DFT results

According to PET-OMAD-S (machine-learned potential), CuAuCdGeTe4 (I-4) has an arithmetic mean of the Voigt and Reuss shear moduli of 15.68 GPa, a polycrystalline Young's modulus (Hill) of 42.64 GPa, an elastic modulus C11 of 65.16 GPa, an elastic modulus C12 of 45.44 GPa, an elastic modulus C13 of 43.70 GPa and an elastic modulus C33 of 60.43 GPa.
According to LDA, BaPt2Zn3 (#191) has an E_form of -0.52 eV atom⁻¹.
At the HSE06 level, YNi4Ga (Cmmm) shows a theoretical band gap of 0.00 eV.
At the BEEF-vdW level, Li2BaO2 (#164) shows a lowest zone-center optical phonon frequency (negative if imaginary) of 133.6 cm⁻¹.
At the HSE06 level, Ba3Zr2PbO9 (#164) shows an a of 5.959 Å, a unit-cell parameter c of 7.300 Å, a ρ of 6.996 g/cm3, an average nearest-neighbor distance ⟨d_NN⟩ of 2.267 Å and an average distance from Zr to its 6 nearest neighbors of 2.088 Å.
At the r2SCAN level, SrBiS2Cl (#12) shows a conduction-band effective mass of 0.40 m0.
At the HSE06 level, Cs2SrSn2S4 (#12) shows a theoretical band gap of 1.41 eV.
At the r2SCAN level, TiCu4Al3 (#139) shows a DOS near E_F (about ±0.2 eV) of 0.511 states/eV per atom.
At the r2SCAN level, CrCdInF6 (#149) shows an E_form of -2.58 eV atom⁻¹.
At the PBEsol level, BaSc2Ag3 (P4/mmm) shows a ρ_0 × λ (∥ c) of 23.50 10⁻¹⁶ Ω m².
According to r2SCAN, ScGeSb (P4/nmm) has a cell volume per atom of 21.4 Å3/atom.
According to optB88-vdW, ZrTi2S3Se3 (#156) has a cell volume per atom of 22.2 Å3/atom.
According to vdW-DF2, Mg3GaN (Pm-3m) has a lowest zone-center optical phonon frequency (negative if imaginary) of 148.1 cm⁻¹.
According to HSEsol, CsO3Cl (#160) (lattice parameters set to CsO3Br values) has a theoretical band gap of 7.27 eV.
According to HSE06, ScCoPdIn (F-43m) has a theoretical band gap of 0.00 eV.
According to HSE06, Ir2ZnGe (Fm-3m) (on the lattice of Ni2ZnGe) has a DOS near E_F (about ±0.2 eV) of 0.186 states/eV per atom and an average electron speed at the Fermi level of 5.982 10⁵ m/s.
At the r2SCAN level, fluorite-type BaBr2 (Fm-3m) shows an a of 7.721 Å, a ρ of 4.287 g/cm3 and an average nearest-neighbor distance ⟨d_NN⟩ of 3.343 Å. Experiment gives BaBr2 (Pnma) a density of 4.78 g/cm³ (printed as specific gravity).
At the revTPSS level, GaAl6BN8 (#216) shows a conduction-band effective mass of 0.41 m0.
According to r2SCAN+SOC, double perovskite Ba2CdWO6 (#225) has a cell volume per atom of 14.6 Å3/atom.
At the rSCAN level, Al3BN2P2 (#115) shows a theoretical direct band gap of 0.802 eV.
At the r2SCAN+SOC level, HfPt6Si4 (P-6m2) shows an E_form of -0.74 eV atom⁻¹.
At the PBEsol level, CaHgO2 (P63/mmc) shows a reciprocal of the direction-averaged inverse hole effective mass of 1.171 m0, an arithmetic mean of the Voigt and Reuss shear moduli of 18.20 GPa, a polycrystalline Young's modulus (Hill) of 50.53 GPa, an elastic modulus C11 of 95.77 GPa and an elastic modulus C12 of 38.60 GPa.
According to PBEsol, CdZn4S2Te3 (Cm) has an E_form of -0.52 eV atom⁻¹.
According to HSE06, silicon(IV) oxide (#141) (lattice parameters set to GeO2 values) has a theoretical direct band gap of 5.952 eV. As measured, unstrained SiO2 (P42/mnm) has an optical gap of 8.75 eV (single crystal, 290 K, optical absorption threshold).